Calculations on the (010) ScWO₄ surface in Cmmm, orthorhombic (6.9 Å thick) with HSE yield a calculated band gap of 0.00 eV.
Calculations on the (100) PtAgCu₂ surface in I4/mmm, tetragonal (8.0 Å thick) with HSE yield a calculated band gap of 0.00 eV.
Calculations on the (110) surface of Nb2MoZn in P4/mmm (11.5 Å film) with GGA-PBEsol yield a calculated band gap of 0.00 eV.
With HISS+SOC, we obtain for a freestanding sheet of ordered In₀.₅Ga₀.₅Se₀.₅Te₀.₅ in P6₃mc, hexagonal (N = 3 layers) a calculated band gap of 1.60 eV.
Calculations on the (100) PrTeCl surface in P4/nmm, tetragonal (4.4 Å thick) with GGA-PBEsol yield a calculated band gap of 0.00 eV.
Calculations on ordered Hf₀.₂₅Zr₀.₇₅RhCuZn in I222, orthorhombic with GGA-PBEsol yield a calculated band gap of 0.00 eV.
Calculations on V₂CrRh₅ in Amm2, orthorhombic with GGA-PBEsol (remark: not the ground state) yield a calculated band gap of 0.00 eV.
Calculations on BiSbSeTe₂ in R-3m, rhombohedral with HSE06+D3(BJ) yield a calculated band gap of 0.49 eV.
Calculations on Rb in I4/mmm, tetragonal with WC (remark: doubtful: it relaxed to a cell whose proportions differ from the given one's by over 8%) yield a calculated band gap of 0.00 eV. Measurements on Rb (phase not stated) find a band gap of 0 eV (a metal, no gap).
With revM06, we obtain for MgGaAlSe₂S₂ in C2, monoclinic a calculated band gap of 5.16 eV.
Calculations on the (010) Ag₂CdGeSeTe₃ surface in Cm, monoclinic (13.3 Å thick) with HSE yield a calculated band gap of 1.14 eV.
With r2SCAN+SOC, we obtain for the (11-20) surface of Ga3NPSb in P3m1 (5.6 Å film) a calculated band gap of 0.66 eV.
With GGA-PBEsol, we obtain for the (001) surface of KMnO4 in Pnma (11.1 Å film) a calculated band gap of 1.98 eV.
Calculations on the (010) AgInTe₂ surface in Pna2₁, orthorhombic (13.6 Å thick) with N12-SX yield a calculated band gap of 1.59 eV. Experiment gives bulk AgInTe2 (I-42d) a band gap of 1.03 eV.
Calculations on the (10-10) LaNi₃Si₂ surface in P6₃/mmc, hexagonal (10.2 Å thick) with GGA-PBEsol yield a calculated band gap of 0.00 eV.
Calculations on the (100) V₇Cr surface in I4/mmm, tetragonal (6.2 Å thick) with HSE yield a calculated band gap of 0.00 eV.